DFT results

With hybrid DFT (HSE06), we obtain for orthorhombic Si2P2S in Cmc21, #36 a calculated lowest direct band-gap energy E_dir of 2.167 eV.
With revPBE+D3(BJ), we obtain for a sheet of In6Se3Te2S in Cm (1 layer) a calculated lowest direct band-gap energy E_dir of 1.686 eV.
With DFT-PBEsol, we obtain for monoclinic YNbO4 in P2/c, #13 a calculated lowest direct band-gap energy E_dir of 3.715 eV. Experiment gives YNbO4 (monoclinic fergusonite, C2/c) a band gap of 4.55 eV (powder, UV-vis diffuse reflectance).
With HSE06@PBE, we obtain for trigonal Li3Al2GaO6 in P31m, #157 a calculated lowest direct band-gap energy E_dir of 3.039 eV.
With PBE0@PBE, we obtain for the CaO (110) surface (6.8 Å thick film) a calculated lowest direct band-gap energy E_dir of 4.378 eV. In the lab, bulk CaO (NaCl type, Fm-3m) shows a smallest direct gap of 6.88 eV (single crystal, 2 K, direct gap at X point).
With HSEsol, we obtain for γ-CuI a calculated lowest direct band-gap energy E_dir of 2.515 eV. When it is measured, the band gap is 3.0 eV (approximate).
Calculations on a film, in (100) orientation, of HfO2 (around 10 Å in thickness) with r2SCAN+rVV10 yield a calculated lowest direct band-gap energy E_dir of 4.748 eV.
With hybrid DFT (HSE06), we obtain for the tetragonal GeSe2 (110) surface in I-42d, #122 (12.8 Å thick film) a calculated lowest direct band-gap energy E_dir of 2.394 eV. Experiment gives bulk GeSe2 (P21/c) a band gap of 2.5 eV (crystalline).